Calculated properties

Q: What does revTPSS give for ScTaN$_2$ in P6$_3$/mmc, #194 (+2.25% shear strain between [11-20] and [0001])?
A: The mean density of states in a window of roughly ±0.2 eV centred on E$_F$ is 0.015 states/eV per atom.

Q: What does HSE give for hexagonal-diamond Ge in P6$_3$/mmc, #194 (+0.75% biaxial strain in the (0001) plane)?
A: The calculated E$_g$ is 0.24 eV.

Task: estimate the HSE06+D3(BJ) result for VOCl in Pmmn, #59 (+2.25% biaxial strain in the (001) plane).
Answer: calculated E$_g$ 2.49 eV
When unstrained VOCl (orthorhombic layered oxyhalide (FeOCl type), Pmmn) is measured, the band gap is 2.0 eV (optical absorption).

Q: What does r2SCAN+D3(BJ) give for AuScNI in R3m, #160 (on the lattice of AuGaNI)?
A: The mean density of states in a window of roughly ±0.2 eV centred on E$_F$ is 1.004 states/eV per atom and the mean carrier speed at the Fermi energy is 2.796 10⁵ m/s.